Computed values

1. Sn_3 on clean TiN(100), most stable isomer lying flat on the surface: r2SCAN+rVV10 shortest Sn-Sn distance within the cluster 2.89 Å, shortest distance to a surface N atom 2.36 Å, net Bader charge on the cluster -0.37 e, net Hirshfeld spin moment on the cluster 0.0 μB, adhesion energy against the free cluster frozen in this shape (positive if bound) 4.09 eV
2. the gas-phase dissociative electron attachment e⁻ + PCl2(NHMe) → PCl(NHMe)⁻ + Cl: B2GP-PLYP-D3(BJ)//ωB97X-D3(BJ) (remark: not checked against measurements) thermochemical threshold energy at 0 K 2.28 eV
3. the reaction SiHN(C(CH3)(NCH(CH3)2))(CH(CH3)2)* → SiN(C(CH3)(NCH(CH3)2))(CH(CH3)2)* + H* on Si-terminated NiSi2(111): harmonic transition-state theory on RPBE//rev-vdW-DF2 log10 of the forward rate constant in s⁻¹ (200 °C) 9.2, log10 of the forward rate constant in s⁻¹ (300 °C) 9.8, log10 of the forward rate constant in s⁻¹ (400 °C) 10.2, log10 of the backward rate constant in s⁻¹ (300 °C, per site at unit coverages) 8.0
4. LuRu in Pm-3m: r²SCAN lattice constant a 3.312 Å; vs observed: a = 3.329 Å (diffraction)